* chalcopyrite AgAlTe2: DD-r2SCANH computed width of the largest electronic gap close to EF 2.379 eV, computed energy separation between the highest filled and lowest empty states 2.379 eV; vs measured: band gap 2.27 eV
* Ti3Ag (space group P4/nmm): PBEsol volume 16.6 Å³/atom; vs measured: Ti3Ag (P4/mmm): volume 17.31 Å³/atom (diffraction)
* Cd4MnSe4Te (space group I-4): HSE06 computed width of the largest electronic gap close to EF 1.445 eV, computed energy separation between the highest filled and lowest empty states 1.445 eV, maximum atom-resolved spin moment 4.568 Bohr magnetons
* A15 V3Pd, molybdenum-on-vanadium substitution, 16.7% Mo: PBEsol DOS near EF (about ±0.4 eV) 1.284 states/eV per atom
* Ti5MoMn6, slab cut parallel to the (001) plane, about 12 Å thick ({110} on the underlying cubic axes): PBEsol magnetic moment 0.30 Bohr magnetons per atom
* Nb4Cu3 (space group Cmmm), Ta substituting for Nb (15-fold site), 1 in 16: optPBE-vdW (remark: doubtful: it includes the strain energy of another functional's geometry) energy of substitution -0.02 eV
* wolframite-type ScTaO4: r²SCAN density ρ 6.841 g/cc, average distance from each atom to its closest neighbor 1.957 angstrom, a-axis length 4.816 angstrom, cell length b 5.703 angstrom, c-axis lattice parameter 5.125 angstrom, β (conventional cell) 91.43 deg
* MgZnS2 (space group I-42d), (110) surface, 7.8 Å film: HSE06 computed band-gap energy 4.02 eV
* Al2GeO5(001) surface (space group Cmcm), 9.4 Å film: HSE06 computed band-gap energy 6.06 eV
* VGa3(100) surface (space group I4/mmm), 9.2 Å film: r²SCAN work function φ 4.61 eV
* Ba2Pt4NiGe3 (space group P-4m2), neutral platinum vacancy (site 2 of 3), 30-atom cell: r²SCAN DOS near EF (about ±0.4 eV) 0.725 states/eV per atom
* ordered Rb0.5Li0.5Cl(100) surface (space group P4/nmm), 4.7 Å film: HSE12s electron affinity 1.38 eV